Calculated properties

MgAu2SiO4 (C2/m); r2SCAN+D3(BJ); electron effective mass m* 0.33 m₀
Sr3V2O8 (strontium orthovanadate) (R-3m), +1.5% isotropic strain within the (10-10) plane; hybrid DFT (HSE06); theoretical direct gap Eg,dir 5.442 eV; vs experiment: unstrained Sr3V2O8 (R-3m): band gap = 3.45 eV (powder, 295 K, UV-visible diffuse reflectance)
Pt4Cu (I4/m), +0.8% isotropic strain within the (001) plane; PET-MAD-S 1.6 (machine-learned potential) (remark: without LO-TO splitting); highest Γ-point phonon frequency 177 cm^-1
zinc blende ZnSe, uniaxial [110] strain of +1%, laterally clamped; hybrid DFT (HSE06); theoretical direct gap Eg,dir 2.366 eV; vs experiment: unstrained ZnSe (cubic, F-43m): band gap = 2.8 eV
ordered In0.4Ga0.6Sb (R3m); DFT (PBEsol); theoretical band-gap energy 0.0 eV; vs experiment: In0.4Ga0.6Sb (alloy, F-43m): band gap = 0.4 eV (polycrystal, 300 K, electrical and optical)
HfSe2 (hafnium diselenide) (Pnma); HISS; cell volume per atom 21 A^3/atom
Zn7CaO8 (P3m1); DFT (PBEsol); a-axis length 6.585 Å; c lattice constant 5.254 Å; D_calc 5.267 g cm⁻³; average nearest-neighbor distance 1.977 Å
PtCu (P4/mmm), on the lattice of PtPd; DFT (PBEsol); ρ(300 K) 12 uOhm cm
NiCo2FeN (P4/mmm); DFT (PBEsol); bulk elastic modulus 236 GPa
NiZr3O (Cmcm); HISS; cell volume per atom 16 A^3/atom
cubic boron arsenide; DFT (PBEsol); static εr 10
In2SbTe (P4/mmm), constrained to the Sc2SbTe lattice; OFR2; D(E) averaged from about 0.2 eV below to about 0.2 eV above EF 0.260 states/eV per atom; mean magnitude of the group velocity on the Fermi surface 11.68 10⁵ m/s
Hf2ZrCN2 (P3m1); rev-vdW-DF2; cell volume per atom 12 A^3/atom
Hf2O (P42/mnm); DFT (PBEsol); cell volume per atom 15 A^3/atom
Al2NP (P3m1); DFT (PBEsol); cell volume per atom 15 A^3/atom
CaMg2Sb2O8 (P-3); hybrid DFT (HSE06); theoretical band-gap energy 4.1 eV
BiAlCd2O6 (R3); DFT (r2SCAN) (remark: doubtful); static εr 21
W3Te2S4 (P1); rVV10; bulk elastic modulus 49 GPa
Al2Pt4ScY (P-6m2); DFT (PBEsol); ΔEf -1.2 eV/atom
InAgTe2O8 (C2/m); hybrid DFT (HSE06) (remark: doubtful); mh* (harmonic average over directions) 3.976 m₀
PtPd2ZrSc2 (Immm); DFT (r2SCAN) (remark: doubtful: the cell and its end members may not have kept one structure); mixing enthalpy with respect to Immm Sc2ZrPt3 and Immm Sc2ZrPd3 12.20 meV atom⁻¹
PtZn3 (Pmm2); HSE12s; theoretical band-gap energy 0.0 eV
GaIrNb (P-62m); PET-OMat-S (machine-learned potential); ΔEf -0.5 eV/atom
HfSe (P63/mmc); DFT (r2SCAN); D(E) averaged from about 0.2 eV below to about 0.2 eV above EF 0.266 states/eV per atom; mean magnitude of the group velocity on the Fermi surface 5.301 10⁵ m/s; free-carrier plasma energy averaged over all directions 3.574 eV; Drude plasma frequency for light polarized in the basal plane 3.497 eV; Drude plasma frequency for light polarized along c 3.724 eV; ρ0λ averaged over transport directions 25.11 10⁻¹⁶ Ω m²
ZnCs2F4 (I4/mmm); r2SCAN+D4+SOC; electron effective mass m* 0.46 m₀
AlAgCo2 (Fmmm); PBEsol+SOC; theoretical band-gap energy 0.0 eV
NbGe2 (I4/mmm), on the lattice of VGe2; DFT (PBEsol) (remark: without LO-TO splitting); highest Γ-point phonon frequency 257 cm^-1
Nb2O5 (niobium pentoxide) (C2/m); DFT (PBEsol) (remark: doubtful: a label or description may not fit the structure that was computed); a-axis length 8.409 Å; lattice constant b 6.729 Å; c lattice constant 5.626 Å; D_calc 3.596 g cm⁻³; average nearest-neighbor distance 1.857 Å; β (conventional cell) 129.5 deg; vs experiment: Nb2O5 (phase not stated): density = 4.55 g/cm³
SrCaI4 (P2/m), -1% biaxial strain in the (100) plane; rVV10; cell volume per atom 42 A^3/atom
Ga2Na2SeTe3 (C2); DFT (PBEsol); cell volume per atom 31 A^3/atom
Au2RhY (P4/mmm); DFT (PBEsol); ΔEf -0.7 eV/atom
gamma′-Co3Ti; DFT (r2SCAN) (remark: doubtful); a-axis length 3.587 Å; D_calc 8.086 g cm⁻³; average nearest-neighbor distance 2.536 Å; vs experiment: a = 3.614 Å (cubic)